formula; space group; case; theory; remark; result; experiment
ZnSiO3; Pmn21; -; r2SCAN; without LO-TO splitting; highest-frequency Γ mode without LO–TO splitting 1252 cm-1; -
2H-copper indium oxide; -; [11-20], [0001] shear strain component = +2.4%; r2SCAN; -; "E_strained − E_unstrained 0.458 meV per atom; tangential stress 0.452 GPa"; -
InPt2Sb; Pmn21; -; PET-OMAD-S (machine-learned potential); -; ΔH_f -0.42 eV atom⁻¹; -
YScAl2N4; P4/mmm; -; WC; -; electron effective mass 0.27 m0; -
GePtSTe; R3m; -; PET-OMat-S (machine-learned potential); -; lowest optical phonon frequency at Γ (imaginary shown as negative) 76.29 cm-1; -
CuSn4; Ccce; +1% isotropic strain within the (001) plane; LDA; -; volume 23.1 Å³/atom; -
O8RhSr4Ta; C2/m; -; PBEsol; -; lowest optical phonon frequency at Γ (imaginary shown as negative) -121.3 cm-1; -
Mn4NiZn5; Cmmm; +3% equibiaxial strain in (001), other strain components zero; PBEsol; doubtful; E_strained − E_unstrained 12.71 meV per atom; -
O9Pb3Ti2Zr; Cm; -0.5% isotropic strain within the (001) plane; PBEsol; -; calculated electronic band gap 2.06 eV; -
YScB2O6; R-3; -; r2SCAN; -; electron effective mass 1.70 m0; -
monoclinic iron(III) niobate; P2/c; -; CHGNet 0.3.0 (machine-learned potential); not the ground state; volume 11.3 Å³/atom; volume 10.82 Å³/atom (diffraction)
Hf3S3Se5Sn; P3m1; -; PBE+D3(BJ); -; calculated E_g^dir 0.967 eV; -
BaN2Ti; P-6m2; -; PBEsol; doubtful: it relaxed to a cell whose proportions differ from the given one's by over 8%; "density of states within about 0.2 eV of the Fermi energy 0.532 states/eV per atom; average Fermi velocity 2.830 10⁵ m/s; electron spin polarization in an energy window around E_F 35.53 %; largest atomic spin magnetic moment 0.815 μ_B"; -
S5SeSnW2; -; freestanding sheet; LDA; doubtful; work function 5.75 eV; -
B6N5As; R32; -; GFN1-xTB (tight binding); without LO-TO splitting; highest-frequency Γ mode without LO–TO splitting 1385 cm-1; -
AsGa2InSb2; Imm2; -; r2SCAN; -; ΔH_f -0.29 eV atom⁻¹; -